Within DFT-r2SCAN, Ca2SnTe3 in I4/mmm is found to have a computed energy gap of 0.8 eV.
Measurements on YPO4 (I41/amd) find an optical gap of 8.55 eV (powder, 7 K, exciton peak in VUV luminescence excitation spectrum). monoclinic YPO$_4$ (yttrium phosphate) in P2$_1$/c was studied in DFT-r2SCAN, where its computed energy gap equals 6.4 eV.
cubic ordered CdTe$_{0.25}$Se$_{0.75}$ in P-43m was studied in HSE06 with spin-orbit coupling, where its computed energy gap equals 1.2 eV.
AcCuTeS in P21/c was studied in DFT-HSE06, where its computed energy gap equals 1.4 eV.
Mg4HfSn4GeF30 in P-1 was studied in DFT-HSE06, where its computed energy gap equals 4.8 eV.
rhombohedral S$_2$Sb$_2$Te in R3m was studied in DD-RSH-CAM with spin-orbit coupling, where its computed energy gap equals 0.6 eV.
When GeAs (C2/m) is measured, the band gap is 0.8 eV (monoclinic layered, single crystal, 77 K, scanning tunnelling spectroscopy). Within DFT-HSE06, monoclinic GeAs (germanium arsenide) in C2/m is found to have a computed energy gap of 1.6 eV.
MgCu2SiTe4 in Pc, no. 7 was studied in HSE06 with spin-orbit coupling, where its computed energy gap equals 1.2 eV.
In experiments on MoGe2 (phase not stated), the band gap is 0 eV (metallic, no gap). orthorhombic MoGe$_2$ (molybdenum digermanide) in Fddd was studied in DFT-r2SCAN, where its computed energy gap equals 0.0 eV.
Within HSE06 with spin-orbit coupling, monoclinic Ag$_3$CsSe$_2$ in C2/m is found to have a computed energy gap of 0.9 eV.
Experimentally, PdSn2 (I41/acd) has a band gap of 0 eV (a metal, no gap). Within DFT-PBEsol, cubic PdSn$_2$ in Fm-3m is found to have a computed energy gap of 0.0 eV.
Bi12HfO20 in R3 was studied in DFT-HSE06, where its computed energy gap equals 3.5 eV.
Within DFT-r2SCAN, rhombohedral C$_5$Sn$_3$Ta$_3$V$_4$ in R3m is found to have a computed energy gap of 0.0 eV.
triclinic LiMnPd$_{14}$S$_{16}$ in P1 was studied in DFT-HSE06, where its computed energy gap equals 0.9 eV.
Within r²SCAN+rVV10, orthorhombic Li$_2$O$_7$Sn$_3$ in Pnma is found to have a computed energy gap of 2.7 eV.
Within r²SCAN+U, orthorhombic AlFeLi$_2$O$_4$ in C222$_1$ is found to have a computed energy gap of 3.6 eV.